First-principles data

Ga<sub>2</sub>AlN<sub>3</sub> (I-4m2), +1.6% uniaxial strain along [110], other dimensions held by WC => calculated lowest direct band-gap energy E<sub>dir</sub> 2.302 eV [experiment: Ga2AlN3 (alloy, P63mc): band gap = 4.09 eV (film, photoluminescence peak)]
Ba4Cu2Sb3P (Cm) by PET-MAD-S 1.6 (machine-learned potential) => compression modulus 35 GPa
GaAl<sub>3</sub>N<sub>4</sub> (P-43m), -0.75% biaxial strain in the (111) plane by DFT-PBEsol => atomic volume 10.6 Å³ per atom
LiScTe<sub>2</sub> (P-3m1) by DFT-PBEsol => directionally averaged hole effective mass (harmonic mean) 0.251 m_e, G<sub>VRH</sub> 27.54 GPa, Hill Young's modulus E<sub>H</sub> 66.88 GPa, elastic tensor component C<sub>11</sub> 81.68 GPa, elastic tensor component C<sub>12</sub> 27.10 GPa
orthorhombic NiGe (Pnma), -3% uniaxial strain along [010] by DFT-PBEsol (remark: doubtful) => strain energy 2.372 meV atom⁻¹
TiNb<sub>5</sub> (Cmmm), at 5 GPa by DFT-r2SCAN (remark: without LO-TO splitting) => highest-frequency Γ mode without LO–TO splitting 230 cm-1
W<sub>3</sub>Mo<sub>5</sub> (Im-3m) by DFT (LDA) => formation enthalpy -0.01 eV/atom
Ba<sub>3</sub>SnS<sub>4</sub> (Pmm2), at 6 GPa by PBEsol+D3(BJ) => atomic volume 24.9 Å³ per atom
TaNb<sub>2</sub>Ga (P4/mmm) by WC => mean density of states in a window of roughly ±0.2 eV centred on E<sub>F</sub> 0.534 states/eV per atom, mean carrier speed at the Fermi energy 3.635 10⁵ m/s
Pb<sub>4</sub>As<sub>2</sub>ClBr (P2/m) by DFT-r2SCAN (remark: without LO-TO splitting) => highest-frequency Γ mode without LO–TO splitting 165 cm-1
Rb4KH5 (R-3m) by r2SCAN+SOC (remark: doubtful) => average electron effective mass 0.50 m_e
TiWPtAl<sub>3</sub> (Amm2), -2% uniaxial strain along [010] by HLE17 => mean density of states in a window of roughly ±0.2 eV centred on E<sub>F</sub> 0.375 states/eV per atom
MgLaZn<sub>2</sub>Ga (I-4m2) by DFT-PBEsol (remark: without LO-TO splitting) => highest-frequency Γ mode without LO–TO splitting 256 cm-1
Cs<sub>2</sub>PdH<sub>4</sub> (I4/mmm) by SevenNet-l3i5 (machine-learned potential) => atomic volume 26.5 Å³ per atom
Cr<sub>2</sub>InGaO<sub>6</sub> (Pm) by DFT-r2SCAN => formation enthalpy -2.06 eV/atom
BaCaGa<sub>4</sub>O<sub>8</sub> (Imm2), at 15 GPa by DFT-r2SCAN => calculated E<sub>gap</sub> 4.12 eV
B5N3PAs (Imm2) by PET-OMat-S (machine-learned potential) => formation enthalpy -0.31 eV/atom
Nb3Au2 (I4/mmm), +2.4% biaxial strain in the (001) plane, other dimensions held by DFT-r2SCAN => mean nearest-neighbor separation 2.892 angstrom, minimum first-shell coordination distance d<sub>min</sub> of Nb 2.889 angstrom, distance from niobium to the furthest atom in its first coordination sphere 3.483 angstrom
Zn4SeS2Te (Cm) by DFT-HSE06 => a 14.88 angstrom, unit cell dimension b 4.013 angstrom, c-axis lattice parameter 6.939 angstrom, density 4.819 g cm⁻³, mean nearest-neighbor separation 2.406 angstrom, angle between the a and c axes of the conventional cell 117.8 °
wulfenite (PbMoO4) (I41/a), at 12 GPa by DFT-r2SCAN => minimum optical phonon frequency ω<sub>min</sub> at the Γ point (imaginary modes negative) 64.07 cm-1, mean κ<sub>lat</sub> (T = 300 K) 3.006 W/mK, 300 K lattice thermal conductivity (LTC) transverse to the c axis 3.222 W/mK, lattice thermal conductivity κ<sub>L</sub> along c at 300 K 2.573 W/mK, directionally averaged lattice thermal conductivity at 300 K without isotope scattering 3.014 W/mK [experiment: PbMoO4 (I41/a) at ambient pressure: thermal conductivity = 1.5 W/(m K) (same along a and c), thermal conductivity = 1.5 W/(m K) (along c); PbMoO4 (scheelite, I41/a) at ambient pressure: thermal conductivity = 1.5 W/(m K) (single crystal, 298 K)]
Ca<sub>2</sub>LaNbO<sub>6</sub> (C2/m) by vdW-DF2 => calculated lowest direct band-gap energy E<sub>dir</sub> 2.901 eV
Sc<sub>3</sub>LiAl<sub>2</sub> (P4/mmm) by DFT-PBEsol => minimum optical phonon frequency ω<sub>min</sub> at the Γ point (imaginary modes negative) 108.1 cm-1
Zr<sub>3</sub>BN (R-3), on the lattice of Zr3CN by DFT-r2SCAN => mean nearest-neighbor separation 2.264 angstrom, mean bond length between the B site and its 6 nearest neighbours 2.354 angstrom
Sr2AuSb (P4/mmm) by vdW-DF3-opt2 => atomic volume 29.7 Å³ per atom
Sc<sub>2</sub>SnAs (R-3m) by HISS => mean density of states in a window of roughly ±0.2 eV centred on E<sub>F</sub> 0.263 states/eV per atom, mean carrier speed at the Fermi energy 7.103 10⁵ m/s
Ti<sub>3</sub>Cu (Fm-3m) by DFT (LDA) (remark: doubtful) => formation enthalpy 0.06 eV/atom
Cu2PbO2 (C2/c) by DFT-r2SCAN => formation enthalpy -0.80 eV/atom
InAl<sub>5</sub>GaP<sub>4</sub>Sb<sub>3</sub> (Cm) by DFT-PBEsol => directionally averaged hole effective mass (harmonic mean) 0.320 m_e, G<sub>VRH</sub> 35.46 GPa, Hill Young's modulus E<sub>H</sub> 90.16 GPa, Γ-point frequency of the computational cell's topmost phonon branch 422.4 cm-1, energy of mixing ΔE<sub>mix</sub> (reference states: InGa<sub>6</sub>P<sub>4</sub>Sb<sub>3</sub> and InAl<sub>6</sub>P<sub>4</sub>Sb<sub>3</sub>, both in space group Cm) 6.514 meV atom⁻¹, Voigt-Reuss-Hill Poisson ratio ν<sub>VRH</sub> 0.271
hexagonal GaTe by r2SCAN+D3(BJ) (remark: without LO-TO splitting) => highest-frequency Γ mode without LO–TO splitting 288 cm-1 [experiment: GaTe (P63/mmc): highest zone-centre phonon = 287.3 cm⁻¹ (film, 9 nm, Raman)]
Zr2VTa (R-3m) by DFT-r2SCAN (remark: not the ground state) => atomic volume 19.7 Å³ per atom
Mg<sub>3</sub>Nb<sub>2</sub>O<sub>8</sub> (C2/m) by MACE-MPA-0 (machine-learned potential) (remark: without LO-TO splitting) => highest-frequency Γ mode without LO–TO splitting 792 cm-1
Nb<sub>3</sub>Ta<sub>4</sub>Mo (P4/mmm) by DFT-PBEsol (remark: without LO-TO splitting) => highest-frequency Γ mode without LO–TO splitting 221 cm-1